Computed values

crystal & symmetry & case & method & remark & result & measured \\
\hline
body-centered cubic Si & Im-3m & - & SCC-DFTB (tight binding) & doubtful: it includes the strain energy of another functional's geometry & energy relative to the Pm-3m structure 524.8 meV/atom & - \\
Sr$_{2}$TiNbO$_{6}$ & P4/mmm & - & SevenNet-l3i5 (machine-learned potential) & - & shear modulus (Hill average) 81.06 GPa; Young's modulus (Hill average) 208.6 GPa; elastic constant C11 308.7 GPa; elastic constant C12 95.09 GPa; elastic constant C13 91.64 GPa; elastic constant C33 294.3 GPa & - \\
ordered W$_{0.5}$Mo$_{0.5}$S$_{2}$ & P-6m2 & +3% biaxial strain in (0001), no Poisson relaxation & PBE0@PBE & - & calculated band gap 1.6 eV & unstrained W0.5Mo0.5S2 (alloy, P63/mmc): band gap = 1.4 eV (photoluminescence at ambient conditions) \\
TiTaAl$_{6}$ & C2/m & (001)-plane biaxial strain: +2% & PET-OMat-S (machine-learned potential) & - & energy relative to the unstrained cell 8.690 meV/atom; mean in-plane stress, positive in tension 4.390 GPa & - \\
MoTaSi$_{2}$ & R-3m & - & DFT-PBE & - & calculated band gap 0.0 eV & - \\
PtCoSi$_{4}$ & R-3m & - & DFT-PBE & - & volume 14 Å³/atom & - \\
ordered Mo$_{0.5}$W$_{0.5}$Ge & P2$_{1}$ & - & PET-OMAD-S (machine-learned potential) & without LO-TO splitting & highest zone-center phonon frequency 303 cm-1 & - \\
InScZnO$_{4}$ & R3m & - & DFT (LDA) & without LO-TO splitting & highest zone-center phonon frequency 654 cm-1 & - \\
Nb & Im-3m & - & PET-OMAD-S (machine-learned potential) & - & shear modulus (Hill average) 22.19 GPa; Young's modulus (Hill average) 63.40 GPa; elastic constant C11 196.3 GPa; elastic constant C12 123.0 GPa; elastic constant C44 15.66 GPa & shear modulus = 37.5 GPa (bcc, polycrystal, 298 K, commercial purity), Young's modulus = 103.4 GPa (298 K), C11 = 245 GPa (single crystal, 298 K), C12 = 134 GPa (single crystal, 298 K, adiabatic), C44 = 28.73 GPa (bcc, single crystal, 300 K, adiabatic) \\
B2 CuPd & Pm-3m & - & AM05 & - & volume 13 Å³/atom & volume = 13.34 Å³/atom (diffraction) \\
TaRe$_{2}$Mo$_{2}$P$_{5}$ & Amm2 & - & DFT-PBE & - & calculated band gap 0.0 eV & - \\
PbAlSiH & P3m1 & at the lattice parameters of BaAlSiH & rVV10 & - & density of states at the Fermi level 0.161 states/eV per atom; mean Fermi velocity 4.855 10⁵ m/s & - \\
VPtNi & Pmmm & +3% biaxial strain in the (001) plane & DFT-PBEsol & - & density of states within about 0.2 eV of the Fermi level 0.893 states/eV per atom; energy relative to the unstrained cell 32.33 meV/atom; mean in-plane stress, positive in tension 12.89 GPa & - \\
TiMoCN & R3m & - & SevenNet-0 (machine-learned potential) & - & volume 10 Å³/atom & - \\
TiBiRu$_{2}$O$_{6}$ & R3 & (11-20)-plane biaxial strain: +2% & MACE-MPA-0 (machine-learned potential) & - & volume 12 Å³/atom & - \\
delafossite CuInO$_{2}$ & - & (10-10)-plane biaxial strain: +1% & DFT (r2SCAN) & doubtful & hole mass (harmonic mean over directions) 2.281 m_e & - \\
Co$_{2}$NiMn & I4/mmm & - & DFT-PBE & - & formation energy 0.1 eV/atom & - \\
NaCu$_{3}$O$_{2}$ & R-3m & - & DFT-PBEsol & - & mean electron effective mass 3.25 m_e & - \\
MnFeAs & P-62m & (10-10)-plane biaxial strain: +3% & DFT-PBE & - & density of states within about 0.2 eV of the Fermi level 0.508 states/eV per atom; spin polarisation near the Fermi level -19.35 %; largest spin moment on one atom 3.081 μB; energy relative to the unstrained cell 17.10 meV/atom; mean in-plane stress, positive in tension 6.531 GPa & unstrained MnFeAs (P4/nmm): ordered moment = 3.6 μB (for Mn, neutron diffraction) \\
Ru$_{5}$Ir & P-6m2 & - & PET-OMat-S (machine-learned potential) & - & volume 14 Å³/atom & - \\
SiO$_{2}$ & P6$_{2}$22 & - & non-SCC DFTB (tight binding) & - & energy relative to the P213 structure -4.88 meV/atom & - \\
AlB$_{5}$N$_{3}$As$_{3}$ & C2 & at the lattice parameters of AlB$_{5}$N$_{3}$P$_{3}$ & HSE06@PBE & - & calculated smallest direct gap 2.107 eV & - \\
HfRhGe & P-62m & - & DFT (r2SCAN) & - & lattice constant a 6.569 Å; lattice constant c 3.914 Å; density 12.06 g/cm³; mean distance to the nearest neighbour 2.603 Å; shortest distance from Hf to its first shell of neighbours 2.768 Å; longest distance from Hf to its first shell of neighbours 3.391 Å & a = 6.591, c = 3.882 Å (X-ray powder diffraction) \\
ordered Na$_{0.75}$Li$_{0.25}$S & P-3m1 & (0001)-plane biaxial strain: -1.2% & DFT (LDA) & - & volume 19 Å³/atom & - \\